Simulation summary

Cl6 Mg1 Ti1 in R-3, No. 148 | r²SCAN+rVV10 | atomic volume: 22.0 Å^3/atom
Ni4Sn3P9 in R3 | r2SCAN | atomic volume: 16.8 Å^3/atom
O4 Re1 Tl1 in I4_1/amd, No. 141 | r2SCAN | atomic volume: 20.9 Å^3/atom; vs experiment: O4 Re1 Tl1 (P21/c): volume = 18.22 Å³/atom (diffraction)
BaMg(CO3)2 in R-3c | r2SCAN | atomic volume: 12.2 Å^3/atom; vs experiment: BaMg(CO3)2 (R32): volume = 12.21 Å³/atom (diffraction)
Ac1 O4 Ta1 in C2/c, No. 15 | r2SCAN | atomic volume: 15.1 Å^3/atom
Br1 Cl2 Li3 in P-3m1, No. 164 | r2SCAN | atomic volume: 18.0 Å^3/atom
B2 Hg1 S4 in P-1, No. 2 | r2SCAN | atomic volume: 23.6 Å^3/atom
BaYAuTe3 in Cmcm | r2SCAN | atomic volume: 32.4 Å^3/atom
Pb1 S4 Sr3 in Pmmm, No. 47 | HSE06 | atomic volume: 27.2 Å^3/atom
Rh4 Si2 Y1 in P4_2/mnm, No. 136 | r²SCAN+rVV10 | atomic volume: 15.2 Å^3/atom
Hf1 Ni1 Rh5 Ti1 in P4/mmm, No. 123 | PBEsol | atomic volume: 13.8 Å^3/atom
Na5 O16 Pr1 W4 in I4_1/a, No. 88 | r2SCAN | atomic volume: 14.4 Å^3/atom
Cd2 O4 Ti1 in Pbam, No. 55 | HSE06 | atomic volume: 11.9 Å^3/atom
P2 Rh5 Sc1 Y1 in P4/mmm, No. 123 | r2SCAN | atomic volume: 15.4 Å^3/atom
Cu1 K2 Nb1 S4 in C2, No. 5 | r2SCAN | atomic volume: 26.4 Å^3/atom; vs experiment: Cu1 K2 Nb1 S4 (Fddd): volume = 26.50 Å³/atom (diffraction)
Sn2 Zr1 in Fddd, No. 70 | r²SCAN+rVV10 | atomic volume: 22.5 Å^3/atom